{"formula": "ordered ZnS0.5Se0.5", "sg": "#156", "case": "-1.5% uniaxial strain along [11-20]", "xc": "HSE06@PBE", "calculated band gap [eV]": 2.34}
{"formula": "TiSn3S4Se4", "sg": "P3m1", "case": "+2% uniaxial strain along [0001]", "xc": "PBE+D3(BJ)", "⟨ε_⊥⟩ [%]": -0.163}
{"formula": "PbSiP2", "sg": "#156", "xc": "PET-OMAD-S+D3(BJ) (machine-learned potential)", "V/N [Å^3/atom]": 23.9}
{"formula": "double perovskite Ba2ZnOsO6", "case": "at 3 GPa", "xc": "r²SCAN", "magnetization M [Bohr magnetons per atom]": 0.20}
{"formula": "Sr2HfRuO6", "sg": "#123", "case": "+3% biaxial strain in the (110) plane", "xc": "optB88-vdW", "magnetization M [Bohr magnetons per atom]": 0.20}
{"formula": "ordered Cd0.5Hg0.5S", "sg": "#156", "case": "+2.4% biaxial strain in the (10-10) plane", "xc": "r²SCAN", "remark": "without LO-TO splitting", "highest phonon wavenumber at q = 0 (without LO–TO splitting) [cm^-1]": 281}
{"formula": "Ni3S2", "sg": "R32", "xc": "PET-MAD-S 1.6 (machine-learned potential)", "V/N [Å^3/atom]": 13.1, "lab value": "volume 13.60 Å³/atom (diffraction)"}
{"formula": "Li2TaNbO6", "sg": "Fm-3m", "xc": "revTPSS", "V/N [Å^3/atom]": 12.5}
{"formula": "trigonal Te", "xc": "PBEsol", "Voigt–Reuss–Hill shear modulus [GPa]": 23.55, "VRH Young's modulus [GPa]": 58.17, "C11 [GPa]": 53.89, "C12 [GPa]": 13.11, "C13 [GPa]": 33.77, "C33 [GPa]": 88.37, "lab value": "shear modulus 16.7 GPa (polycrystal, 298 K), Young's modulus 41.16 GPa (hexagonal), C11 34.4 GPa (single crystal), C12 8.6 GPa (trigonal, adiabatic), C13 25.7 GPa (trigonal, single crystal, 298 K), C33 71.7 GPa (trigonal, single crystal, 298 K)"}
{"formula": "ordered MoS0.25Te1.75", "sg": "#6", "xc": "HSE06@PBE", "calculated E_g^dir [eV]": 1.090}
{"formula": "wurtzite GaSb", "case": "+2% biaxial strain in the (10-10) plane", "xc": "PET-OMat-S (machine-learned potential)", "E(ε) − E(0) [meV atom⁻¹]": 6.589, "⟨σ_∥⟩ (tension positive) [GPa]": 1.717}
{"formula": "CdSnO2", "sg": "#99", "case": "at 1.5 GPa", "xc": "PBE+D3(BJ)+SOC", "calculated band gap [eV]": 0.43}
{"formula": "Ga2TeS", "sg": "R-3m", "case": "-0.5% biaxial strain in the (10-10) plane", "xc": "PBEsol", "V/N [Å^3/atom]": 20.7}
{"formula": "CdSiCS", "sg": "#156", "case": "-1.5% uniaxial strain along [0001], other dimensions held", "xc": "PW91", "calculated E_g^dir [eV]": 1.207}
{"formula": "Ba2TiSnO6", "sg": "#123", "case": "at 9 GPa", "xc": "SevenNet-l3i5 (machine-learned potential)", "V/N [Å^3/atom]": 13.2}
{"formula": "In3P2Sb", "sg": "#44", "xc": "r2SCAN0", "calculated E_g^dir [eV]": 1.374}
{"formula": "PtRuGeSi", "sg": "Pm", "xc": "PBE", "ΔE_f [eV per atom]": -0.50}
{"formula": "defect chalcopyrite CdIn2Te4", "sg": "I-4", "xc": "vdW-DF-cx", "V/N [Å^3/atom]": 34.6, "lab value": "volume 34.10 Å³/atom (diffraction)"}
{"formula": "ZnS", "sg": "#186", "xc": "Stillinger-Weber (force field)", "V/N [Å^3/atom]": 19.8, "lab value": "ZnS (4-layer polytype, P63mc): volume 19.81 Å³/atom (diffraction)"}
{"formula": "ordered GaP0.2As0.8", "sg": "#160", "xc": "GFN1-xTB (tight binding)", "V/N [Å^3/atom]": 23.7}
{"formula": "BN", "sg": "F-43m", "xc": "r²SCAN", "remark": "doubtful: it includes the strain energy of another functional's geometry", "relative energy vs. the P-6m2 polymorph [meV atom⁻¹]": 72.71}
{"formula": "Ti7V", "sg": "#187", "xc": "PBEsol", "V/N [Å^3/atom]": 16.2}
{"formula": "PbBr2", "sg": "Pnma", "case": "-1% uniaxial strain along [100]", "xc": "HSE06@PBE", "calculated band gap [eV]": 3.26}
{"formula": "Sr2TiSnO6", "sg": "#87", "case": "+1% uniaxial strain along [110]", "xc": "HSE03", "calculated band gap [eV]": 4.11}
{"formula": "Ca2TiPtO6", "sg": "C2/m", "xc": "PBE", "conduction-band effective mass [mₑ]": 0.84}
{"formula": "Pb3HfNb2O9", "sg": "#65", "case": "+2% biaxial strain in the (100) plane", "xc": "WC", "N(E) within ~0.4 eV of E_F [states/eV per atom]": 0.313, "E(ε) − E(0) [meV atom⁻¹]": 7.434, "⟨σ_∥⟩ (tension positive) [GPa]": 4.402}
{"formula": "SbP5As6", "sg": "Cm", "xc": "PBE", "V/N [Å^3/atom]": 23.7}
{"formula": "Mn2FeAs2O8", "sg": "#14", "xc": "r²SCAN", "calculated E_CBM − E_VBM over the mesh k-points only (may exceed the true E_g, taken as 0 if below 0.1 eV) [eV]": 0.49}
{"formula": "monoclinic KO3Cl", "xc": "LAK", "ΔE_f [eV per atom]": -0.88, "lab value": "formation enthalpy -397.73 kJ/mol (298.15 K)"}
{"formula": "Rh3Co3Al2", "sg": "#187", "xc": "LDA", "magnetization M [Bohr magnetons per atom]": 0.00}
{"formula": "ordered GaP0.625As0.375", "sg": "#6", "xc": "GFN1-xTB (tight binding)", "remark": "without LO-TO splitting", "highest phonon wavenumber at q = 0 (without LO–TO splitting) [cm^-1]": 326}
{"formula": "BiCu", "sg": "P63/mmc", "xc": "PW91", "calculated band gap [eV]": 0.00, "lab value": "band gap 0 eV (NiAs type, a metal, no gap)"}